Compound	Space group	experiment	Functional	Computed minimum vertical gap between the valence and conduction bands [eV]
LiMn2O4	Imma	LiMn2O4 (Fd-3m): band gap 1.2 eV	r²SCAN+U+rVV10	1.03